DFT results

Calculations on rhombohedral SnPbGe2 (R3m, rhombohedral) (+0.5% uniaxial strain along [0001]) with PBE yield a lattice parameter along the a axis of 4.462 angstrom, a c-axis lattice parameter of 21.99 angstrom, a D_calc of 6.192 g/cm³, a mean distance to the closest neighbouring atom of 2.717 angstrom, a minimum first-shell coordination distance d_min of Pb of 2.754 angstrom and a distance from lead to the furthest atom in its first coordination sphere of 2.785 angstrom. With PBE0@PBE, we obtain for an ultrathin sheet of Sb2Ge3O9 (+1.5% uniaxial strain in its plane, at right angles to a shortest lattice vector, other dimensions held) a calculated Eg of 6.3 eV. Calculations on orthorhombic TiSiO4 (Cmmm, orthorhombic) (+1.6% biaxial strain in the (001) plane) with rigid-ion Morse (force field) yield a cell volume per atom of 10 Å^3/atom. With PET-OMAD-S (machine-learned potential), we obtain for tetragonal Pb5S2Se2Te (I4mm, tetragonal) (I4mm order with 60% unlike pairs) a cell volume per atom of 29 Å^3/atom. Calculations on CuAu-ordered In0.5Ga0.5P (P-4m2, tetragonal) with HSE06@PBE yield a calculated Eg of 1.8 eV. In experiments on In0.5Ga0.5P (alloy, F-43m), the band gap is 1.85 eV (direct). With r2SCAN, we obtain for hexagonal Co3Zn2O8 (P63mc, hexagonal) a largest local magnetic moment (spin contribution) of 0.682 μ_B. With PBEsol, we obtain for hexagonal MgS (P63mc, hexagonal) a cell volume per atom of 23 Å^3/atom. As measured, MgS (Fm-3m) has a volume of 17.61 Å³/atom (diffraction). With PBE, we obtain for NaCl-type ScAs a lattice parameter along the a axis of 5.482 angstrom, a D_calc of 4.834 g/cm³ and a mean distance to the closest neighbouring atom of 2.741 angstrom. As measured, it has a = 5.487 Å (NaCl type). Calculations on monoclinic InB5N3As3 (Cm, monoclinic) with vdW-DF-cx yield a calculated Eg of 0.0 eV. With PBE, we obtain for trigonal TiSiC2 (P3m1, trigonal) (on the lattice of ZrSiC2) a calculated Eg^dir of 1.352 eV. With GW (G0W0 from PBE), we obtain for wurtzite MgSe (P63mc) (+5.4% shear strain between [0001] and [11-20]) a calculated Eg of 4.0 eV. As measured, unstrained MgSe (zinc blende, F-43m) has a band gap of 4.05 eV (300 K). Calculations on CdAlS2F (P4/mmm) with PBEsol yield a B0 of 99 GPa.